When YBiO₃ (space group R3c, No. 161) is calculated with r2SCAN, the mean electronic dielectric constant ε_∞ is 4.873, the directionally averaged long-wavelength refractive index is 2.208 and the refractive index difference n_e − n_o is -0.035.
When ordered Al₁.₅Ga₀.₅Se₃ (space group Cm, No. 8) is calculated with PBEsol, the ΔE_f is -0.74 eV/atom.
When Mg₅ZnO₆ (space group P6̄m2, No. 187) (+1% isotropic strain within the (112̄0) plane) is calculated with PBEsol, the mean atomic volume is 11.2 A^3/atom.
We ran r2SCAN on B3N2As (space group I-4m2) (at 2.5 GPa) and found that its mean atomic volume is 8.1 A^3/atom.
When AgZn2AlSe2S2 (space group Fmm2) is calculated with LDA, the mean atomic volume is 21.3 A^3/atom.
When SrMgAu₂ (space group P4/mmm, No. 123) (in the CaMgAu₂ lattice) is calculated with HSE06, the N(E) within ~0.2 eV of E_F is 0.385 states/eV per atom.
When Hf4Ge4SeS3 (space group I4mm) is calculated with PBEsol, the ΔE_f is -1.13 eV/atom.
When Cu₂TeI₃Br₃ (space group P1, No. 1) is calculated with rVV10, the G_VRH is 7.58 GPa, the Hill Young's modulus E_H is 20.07 GPa, the Γ-point frequency of the computational cell's topmost phonon branch is 192.4 1/cm, the mixing energy relative to Cu₂TeBr₆ and Cu₂TeI₆ in the R3̄ structure is 3.443 meV per atom and the Voigt-Reuss-Hill Poisson ratio ν_VRH is 0.325.
We ran SCAN on TaPt (space group R3̄m, No. 166) and found that its N(E) within ~0.2 eV of E_F is 0.698 states/eV per atom and its mean Fermi speed is 5.953 10⁵ m/s.
When ordered TaTiGe₀.₅Si₀.₅ (space group P4mm, No. 99) (in the Zr₂Ti₂GeSi lattice) is calculated with PBEsol, the lowest zone-center optical phonon frequency (negative if imaginary) is 40.96 1/cm.
When SiAs (space group I4mm) is calculated with HSE06, the lowest zone-center optical phonon frequency (negative if imaginary) is 230.0 1/cm.
When Ag₂ZnSiSSe₃ (space group Cm, No. 8) is calculated with PBEsol, the calculated minimum direct band gap is 0.515 eV.
When Ta₂TiV₂N₅ (space group P3m1, No. 156) is calculated with PET-OMAD-S (machine-learned potential) (remark: without LO-TO splitting), the highest Γ-point phonon frequency is 642 1/cm.
We ran PBEsol on ZrAuAl (space group P-6m2) and found that its ΔE_f is -0.66 eV/atom.
We ran PBEsol on ordered Lu₂Te₂.₅S₀.₅ (space group Pm, No. 6) and found that its incompressibility is 34 GPa.
We ran Hartree-Fock+SOC on ordered HgSn₀.₅Si₀.₅As₂ (space group I4̄, No. 82) (+2% isotropic strain within the (001) plane) and found that its mean atomic volume is 27.5 A^3/atom.
When In3Al2P4Sb (space group Imm2) is calculated with r2SCAN, the electron band mass is 0.14 m_e.
We ran r2SCAN on Cd₄SnTe₅ (space group R3m, No. 160) and found that its ΔE_f is -0.44 eV/atom.
When LaAlSeS (space group Pm, No. 6) ((001) biaxial strain, ε_∥ = +1.6%, ε_⊥ = 0) is calculated with LDA, the strain energy is 5.916 meV per atom and the mean biaxial stress (tension positive) is 2.543 GPa.
We ran PBEsol on HfTiMoZn (space group F-43m) and found that its ΔE_f is -0.11 eV/atom.
When Li₃Ti₃Ir₃SnSi₂ (space group Imm2, No. 44) (+0.75% isotropic strain within the (100) plane) is calculated with HSE06 (remark: without LO-TO splitting), the highest Γ-point phonon frequency is 490 1/cm.
When fergusonite yttrium orthoniobate (space group C2/c, No. 15) is calculated with evGW0@r2SCAN, the calculated E_g is 5.73 eV. Experimentally, it has a band gap of 4.55 eV (monoclinic fergusonite, powder, UV-vis diffuse reflectance).
When IrCuAl₄ (space group C2/m, No. 12) is calculated with PBEsol, the lowest zone-center optical phonon frequency (negative if imaginary) is 101.1 1/cm, the λ_e-ph is 0.402 and the electron mean free path λ (300 K) is 8.427 nm.
We ran PBEsol on KMgRhH₆ (space group F4̄3m, No. 216) (remark: doubtful: two programs disagree under PBEsol) and found that its directional harmonic mean hole mass ⟨1/m_h*⟩⁻¹ is 1.784 m_e.